Computed values

Cr3O8Sr2 (space group P-1, No. 2) by r²SCAN+U => mean electron effective mass 4.00 electron masses
CaZrV2O8 (space group I-4m2) by hybrid DFT (HSE06) => theoretical least direct gap 3.98 eV, theoretical band gap with spin-orbit coupling 3.98 eV
Ni4PdCu4 (space group I4/mmm) by DFT (r2SCAN) => field gradient Vzz (Ni) -0.57 ×10²¹ V/m², field gradient's asymmetry (Ni) 0.64, quadrupole coupling size (Ni) 2.25 MHz, highest NQR line (Ni) 1.20 MHz, field gradient Vzz (Pd) -0.40 ×10²¹ V/m², field gradient's asymmetry (Pd) 0.85
AlF6LiPd (space group P-31c, No. 163) by hybrid DFT (HSE06) => theoretical band gap 4.5 eV
Sb3Se6Te (space group P2_1/m, No. 11) by r²SCAN+rVV10 => nearest neighbours (Te–Se) 2.57 Å, nearest neighbours (Sb–Se) 2.59 Å
AgAlZn2 (space group Pmmm, No. 47) by DFT (r2SCAN) => volume 15 Å³ per atom
Al2Fe3O12Si3 (space group Cc, No. 9) by r²SCAN+U => mean Bader basin volume (Fe) 9.6 Å³, mean Bader basin volume (Al) 3.1 Å³, mean Bader basin volume (Si) 2.8 Å³, mean Bader basin volume (O) 12.4 Å³
IrO2 (space group Pa-3) by DFT (r2SCAN) => sizes of spin moments (with spin-orbit coupling, Ir) 0.20 μB, net spin moment (with spin-orbit coupling) 0.46 μB per formula unit
C18H12N2O (space group Pc, No. 7) by r²SCAN+rVV10 => nearest neighbours (C–H) 1.08 Å, nearest neighbours (C–O) 1.23 Å, nearest neighbours (C–N) 1.29 Å, nearest neighbours (C–C) 1.37 Å
Cs2MoCl6 (space group Fm-3m) by r²SCAN+U+rVV10 => volume 29 Å³ per atom [experiment: volume 29.58 Å³/atom (293 K, diffraction)]
V8Al4CN3 (space group P-3m1) by DFT (r2SCAN) => field gradient Vzz (C) 0.18 ×10²¹ V/m², field gradient's asymmetry (C) 0.17
GePuRbSe4 (space group P-1, No. 2) by r²SCAN+rVV10 => other spins edge below the valence band top 0.52 eV, other spins edge above the conduction band bottom 0.74 eV
(C6H10N2)Br2 (space group P-1, No. 2) by r²SCAN+rVV10 => formation energy -0.2 eV per atom
O4Pd2Y (space group I4_1/a, No. 88) by DFT (r2SCAN) => elastic constant (C16) 30.5 GPa
Mg2Pd2Pt3 (space group C2/m, No. 12) by DFT (r2SCAN) => unscreened plasma energy of free electrons 3.28 eV, least unscreened plasma energy over polarisations 3.07 eV, plasmonic quality −ε1/ε2 at 633 nm 0.35, sunlight absorbed by an opaque piece 36 %, daylight through a 10 nm film 21 %, width of hyperbolic range 0.00 eV
TiRuSn (space group Pnma) by DFT (r2SCAN) => magnetisation 0.095 T, spin polarisation at Fermi level -3 %